Calculations on BaSO4 (Pnma) with r2SCAN+rVV10 yield a unit-cell edge length a of 8.855 angstrom, a unit-cell edge length b of 5.405 angstrom and a unit-cell edge length c of 7.125 angstrom. As measured, BaSO4 (Pnma) has a = 8.881 Å (synchrotron powder XRD, on the paper's own axes). Calculations on L12 LuPd₃ with revPBE+D3 yield a unit-cell edge length a of 4.010 angstrom. Experimentally, it has a = 4.036 Å (diffraction). With PBE, we obtain for Cs₂AgBiBr₆ double perovskite a unit-cell edge length a of 11.475 angstrom. Experiment gives it a = 11.25 Å (cubic double perovskite, powder X-ray diffraction). Calculations on KAg₂PS₄ (I4̄2m) with r2SCAN yield a unit-cell edge length a of 6.627 angstrom and a unit-cell edge length c of 8.245 angstrom. When it is measured, a = 6.647, c = 8.169 Å (diffraction). Calculations on Ag₈GeS₆ (Pna2₁) with revPBE+D3 yield a unit-cell edge length a of 14.915 angstrom, a unit-cell edge length b of 7.255 angstrom and a unit-cell edge length c of 10.491 angstrom. In experiments on Ag8GeS6 (Pna21), a = 15.149, b = 7.476, c = 10.589 Å (diffraction, on the paper's own axes). Calculations on LiF (Fm-3m) with RPBE yield a unit-cell edge length a of 4.158 angstrom. When it is measured, a = 4.02 Å (X-ray diffraction). Calculations on K₃SbS₄ (Cmc2₁) with HSE06+D3 yield a unit-cell edge length a of 10.449 angstrom, a unit-cell edge length b of 11.032 angstrom and a unit-cell edge length c of 7.532 angstrom. In experiments on it, a = 10.712, b = 11.289, c = 7.705 Å (diffraction, on the paper's own axes). Calculations on iron bromide (FeBr₂) (P3̄m1) with HSEsol yield a unit-cell edge length a of 3.737 angstrom and a unit-cell edge length c of 6.534 angstrom. In the lab, FeBr2 (P-3m1) shows a = 3.772 Å (CdI2 type). Calculations on chromium germanide (Cr₅Ge₃) (I4/mcm) with r2SCAN0 yield a unit-cell edge length a of 10.087 angstrom and a unit-cell edge length c of 5.004 angstrom. Experiment gives it a = 9.427, c = 4.786 Å (D8m). Calculations on La3LuSe6 (Pnnm) with rev-vdW-DF2 yield a unit-cell edge length a of 14.660 angstrom, a unit-cell edge length b of 17.637 angstrom and a unit-cell edge length c of 4.163 angstrom. In experiments on it, a = 14.62, b = 17.574, c = 4.154 Å (single crystal, 193 K, single-crystal X-ray diffraction, on the paper's own axes). With r2SCAN, we obtain for tetragonal AgInS₂ a unit-cell edge length a of 5.896 angstrom and a unit-cell edge length c of 11.329 angstrom. Measurements on AgInS2 (I-42d) find a = 5.828, c = 11.19 Å (chalcopyrite, L.T., 298 K). Calculations on Ca2Fe2O5 (Pnma) with BLYP yield a unit-cell edge length a of 5.554 angstrom, a unit-cell edge length b of 14.954 angstrom and a unit-cell edge length c of 5.620 angstrom. Experimentally, Ca2Fe2O5 (Pnma) has a = 5.425, b = 14.784, c = 5.593 Å (300 K, diffraction, on the paper's own axes). With vdW-DF3-opt2, we obtain for erbium cadmium sulfide (Er₂CdS₄) (Fd3̄m) a unit-cell edge length a of 11.114 angstrom. As measured, Er2CdS4 (Fd-3m) has a = 11.19 Å (spinel). Calculations on C15 ZrZn₂ with BEEF-vdW yield a unit-cell edge length a of 7.431 angstrom. Measurements on ZrZn2 (Fd-3m) find a = 7.397 Å (diffraction). With r2SCAN0, we obtain for Na₂SiO₃ (Cmc2₁) a unit-cell edge length a of 10.462 angstrom, a unit-cell edge length b of 6.032 angstrom and a unit-cell edge length c of 4.764 angstrom. Measurements on it find a = 10.43, b = 6.02, c = 4.81 Å (diffraction, on the paper's own axes). With PBEsol, we obtain for alpha-quartz GeO₂ (P3₁21) a unit-cell edge length a of 4.987 angstrom and a unit-cell edge length c of 5.688 angstrom. In experiments on it, a = 4.972, c = 5.648 Å (quartz type). Calculations on reedmergnerite (NaSi₃BO₈) with HSEsol yield a unit-cell edge length a of 6.790 angstrom, a unit-cell edge length b of 7.174 angstrom, a unit-cell edge length c of 7.417 angstrom, a unit-cell parameter α of 115.19 degrees, an interaxial angle β of 100.70 degrees and a unit-cell parameter γ of 107.11 degrees. When it is measured, a = 7.839, b = 12.373, c = 6.807 Å (triclinic feldspar, B ordered in T1o, single crystal, 300 K, C-1 setting, single-crystal X-ray diffraction, on the paper's own axes). Calculations on chromium boride (Cr₅B₃) (I4/mcm) with optB88-vdW yield a unit-cell edge length a of 5.435 angstrom and a unit-cell edge length c of 9.940 angstrom. As measured, it has a = 5.46, c = 10.64 Å (diffraction). Calculations on CsOH (Cmc2₁) with MS2 yield a unit-cell edge length a of 4.345 angstrom, a unit-cell edge length b of 11.441 angstrom and a unit-cell edge length c of 4.495 angstrom. With r2SCAN, we obtain for AlOCl (Pmmn) a unit-cell edge length a of 3.152 angstrom and a unit-cell edge length c of 8.093 angstrom. Measurements on it find a = 3.61, b = 3.62, c = 7.67 Å (diffraction, on the paper's own axes). With PBE, we obtain for the Ce-Rh-In compound CeRhIn₅ (P4/mmm) a unit-cell edge length a of 4.711 angstrom and a unit-cell edge length c of 7.563 angstrom. Experimentally, it has a = 4.656, c = 7.542 Å (single crystal, single-crystal diffraction). Calculations on Ni3Sn4 (C2/m) with r2SCAN yield a unit-cell edge length a of 12.161 angstrom, a unit-cell edge length b of 4.064 angstrom, a unit-cell edge length c of 5.209 angstrom and an interaxial angle β of 105.20 degrees. Experimentally, Ni3Sn4 (C2/m) has a = 12.214, b = 4.06, c = 5.219 Å (diffraction, on the paper's own axes). With PBEsol, we obtain for ErPt3 (Pm-3m) a unit-cell edge length a of 4.037 angstrom. As measured, ErPt3 (Pm-3m) has a = 4.05 Å (ordered Cu3Au type). With optB86b-vdW, we obtain for Bi₁₂GeO₂₀ (I23) a unit-cell edge length a of 10.170 angstrom. Experimentally, it has a = 10.146 Å (body-centred cubic).